Computed values

Fe3Sn [Pm-3m]
functional: DFT (PBE)
remark: without LO-TO splitting
top zone-centre optical mode: 252 1/cm

Li2CdSiSe4 [I-4]
functional: MACE-MPA-0 (machine-learned potential)
remark: without LO-TO splitting
top zone-centre optical mode: 370 1/cm

CuAu-ordered In0.5Ga0.5P
functional: DFT (PBE)
remark: without LO-TO splitting
top zone-centre optical mode: 326 1/cm
measured: In0.5Ga0.5P (alloy, F-43m): highest zone-centre phonon = 372 cm⁻¹ (infrared transmission)

cubic ZnTe, ε = +3% along [110], all other strain components zero
functional: DFT (PBE)
remark: without LO-TO splitting
top zone-centre optical mode: 163 1/cm
measured: unstrained ZnTe (zinc blende, F-43m): highest zone-centre phonon = 177 cm⁻¹ (single crystal, 300 K, off-resonance Raman)

galena (PbS)
functional: r2SCAN meta-GGA
remark: without LO-TO splitting
top zone-centre optical mode: 65 1/cm
measured: highest zone-centre phonon = 65 cm⁻¹ (at 300 K)

ordered In0.5Al0.5N [P3m1], 6 GPa
functional: DFT (PBE)
remark: without LO-TO splitting
top zone-centre optical mode: 727 1/cm

BaPd2Sb2 [P4/mmm]
functional: DFT (PBEsol)
remark: without LO-TO splitting
top zone-centre optical mode: 189 1/cm

AlSn [P63/mmc], same cell size and shape as GaSn
functional: WC
remark: without LO-TO splitting
top zone-centre optical mode: 252 1/cm

MgCd2ZnS4 [P3m1], +1% biaxial strain in the (0001) plane
functional: DFT (PBEsol)
remark: without LO-TO splitting
top zone-centre optical mode: 368 1/cm

RuMoS5 [I4mm]
functional: PET-OMat-S (machine-learned potential)
remark: without LO-TO splitting
top zone-centre optical mode: 523 1/cm

rock-salt PbSe [Fm-3m]
functional: DFT (PBEsol)
remark: without LO-TO splitting
top zone-centre optical mode: 50 1/cm
measured: zone-centre TO phonon = 44 cm⁻¹ (300 K)

CuGaS2 [P4/mmm]
functional: DFT-LDA
remark: without LO-TO splitting
top zone-centre optical mode: 339 1/cm
measured: CuGaS2 (chalcopyrite, I-42d): highest zone-centre phonon = 372 cm⁻¹ (Raman spectroscopy)